First-principles data

YAgAl4Ge2(11-20) surface in R-3m (6.3 Å thick film) was studied in HSE06 (remark: doubtful), where its calculated smallest direct gap equals 0.265 eV. Within PET-OMat-S (machine-learned potential), YGe3(100) surface in Cmcm (6.0 Å thick film) is found to have a surface energy of 1.0 J/m2. The (010) surface of V5Ru6Zn in Cmmm (12.6 Å film) was studied in PET-MAD-S 1.6 (machine-learned potential), where its surface energy equals 2.7 J/m2. Within HISS, the (110) surface of CdZnS2 in Pna21 (10.3 Å film) (remark: doubtful: it includes the strain energy of another functional's geometry) is found to have a surface energy of 0.7 J/m2. Within r²SCAN, LiUN2(001) surface in I41/amd (11.0 Å thick film) is found to have a net magnetic moment of 0.2 μB/atom. Within PBEsol, cesium tetrachloroaluminate(100) surface in Pnma (11.6 Å thick film) is found to have a surface energy of 0.1 J/m2. Within r2SCAN+SOC, Sc3SbSe2(010) surface in C2/c (17.6 Å thick film) (remark: doubtful: it includes the strain energy of another functional's geometry) is found to have a surface energy of 0.9 J/m2. A neutral Li interstitial defect (Li_i) in Mg2CoWO6 in R3 (supercell of 40 atoms) was studied in OFR2 (remark: doubtful), where its calculated widest gap near the Fermi level equals 0.782 eV. Within OFR2, Sb substituting for Sn in Mg2Sn2GeO8 in C2/m (1 in 4) (remark: doubtful: it includes the strain energy of another functional's geometry) is found to have a substitution energy of 1.9 eV. Within r2SCAN+SOC, a neutral Se vacancy (site 2 of 3) in Ba2Se3S in P1 (36-atom cell, from the pure elements) (remark: doubtful: it includes the strain energy of another functional's geometry) is found to have a formation energy of 0.8 eV. Within r2SCAN+D3(BJ), S substituting for O (next to 1 Ge and 2 Zr) in Zr2TiGeO8 in Cmmm (1 in 32) (remark: doubtful: it includes the strain energy of another functional's geometry) is found to have a substitution energy of 4.6 eV. Within r²SCAN, HfNiGe(010) surface in Pnma (7.7 Å thick film) is found to have a mean distance to the nearest neighbour of 2.435 Å, a distance between the film's outermost nuclei of 6.209 Å and a shortest distance between two atoms of 2.328 Å. ferroelectric cesium dihydrogen arsenate was studied in r²SCAN, where its volume equals 16 Å³/atom. When CsH2AsO4 (Fdd2) is measured, the volume is 15.72 Å³/atom (diffraction). Within SCAN+rVV10, GeSi5C6 in Cm is found to have a density of states within about 0.4 eV of the Fermi level of 0.074 states/eV per atom. Within N12, YRhSb in F-43m (remark: without LO-TO splitting) is found to have a highest zone-center phonon frequency of 183 cm-1. An Y dopant on a Mo site (Y_Mo) in 2H-molybdenum diselenide in P63/mmc (sublattice concentration 1/8) was studied in optB88-vdW (remark: doubtful: it includes the strain energy of another functional's geometry), where its substitution energy equals 0.3 eV. Ba4SnPbBi5 in Pm was studied in r²SCAN, where its density of states within about 0.4 eV of the Fermi level equals 0.451 states/eV per atom and its energy of mixing from Ba4Sn2Bi5 and Ba4Pb2Bi5 in the P2/m structure equals 0.075 meV/atom. A film, in (010) orientation, of Ba3Cu2O5 (film thickness ~8 Å, plane indexed on the ordered lattice, Ca replacing the outermost Ba atoms) was studied in r²SCAN, where its electron affinity equals 3.4 eV. Within SOGGA11, a neutral vacant N site (Va_N) (site 2 of 4) in Ti4NbCN4 in R3m (relative to the pure elements, supercell of 40 atoms) (remark: doubtful: it includes the strain energy of another functional's geometry) is found to have a formation energy of 2.5 eV. A neutral Co vacancy (site 1 of 2) in Fe3Co4 in R-3m (28-atom cell) was studied in r²SCAN, where its density of states within about 0.4 eV of the Fermi level equals 0.472 states/eV per atom, its spin polarisation near the Fermi level equals -45.43 %, its net spin moment of the cell equals 60.97 μB and its largest spin moment on one atom equals 2.977 μB. A neutral vacant Hg site (Va_Hg) in NaHgSe in C2/m (supercell of 24 atoms) was studied in DD-r2SCANH (remark: doubtful: the cell, or its vacuum, may be too small for this result), where its calculated widest gap near the Fermi level equals 2.643 eV and its calculated gap between filled and empty levels equals 2.643 eV. Within HSE06, SrCa2Au(110) surface in P4mm (10.6 Å thick film) is found to have a density of states within about 0.2 eV of the Fermi level of 0.778 states/eV per atom. AuSnSb in F-43m was studied in PBEsol, where its density of states within about 0.4 eV of the Fermi level equals 0.374 states/eV per atom. KNaGdTaO5 in P4/nmm was studied in r2SCAN0, where its calculated widest gap near the Fermi level equals 5.884 eV, its calculated gap between filled and empty levels equals 5.884 eV and its largest spin moment on one atom equals 6.976 μB.